Calculated properties

arsenic monoselenide [R-3m] by DFT-LDA => atomic volume 21 Å3/atom; vs measured: AsSe (P21/c): volume = 26.68 Å³/atom (diffraction)
MgZnS2 [P3m1], +3% uniaxial strain along [1-100] by MS1 => atomic volume 22 Å3/atom